PbBrI (P3m1) by LDA → calculated band gap 2.06 eV
Sn2GeSe6 (R-3) by HSE06 → calculated band gap 0.78 eV
rhombohedral NbTaLiNaO₆ (R3) by LDA → calculated band gap 4.15 eV
Janus SnSSe (P3m1) by HSEsol → calculated band gap 1.39 eV; vs experiment: SnSSe (alloy, P-3m1): band gap 1.59 eV (nanostructure, diffuse reflectance)
monoclinic Au₃AgAs₄O₁₂ (C2) by PBE → calculated band gap 1.56 eV
Cu2O (Pn-3m), (111) surface, 10.0 Å film by vdW-DF-C09 → calculated band gap 0.52 eV; vs experiment: bulk Cu2O (cuprite, Pn-3m): band gap 2.17 eV (single crystal, 1.2 K, optical absorption)
orthorhombic NiMg₃C₄ (Immm) by PBEsol → calculated band gap 0.00 eV
orthorhombic NbTaLi₂O₆(010) surface (Amm2), film thickness 13.1 Å by HSE06@PBE → calculated band gap 5.40 eV
CuSnO2 (P4/nmm), (100) surface, 5.7 Å film by PBEsol → calculated band gap 0.00 eV
orthorhombic NiCo₂VSi₂(100) surface (Pmn2₁), film thickness 5.4 Å by rVV10 → calculated band gap 0.00 eV
B2NP (R3m), (11-20) surface, 5.8 Å film by vdW-DF-cx → calculated band gap 1.14 eV
MgAgAs-type SnAuSc by HSE06 → calculated band gap 0.29 eV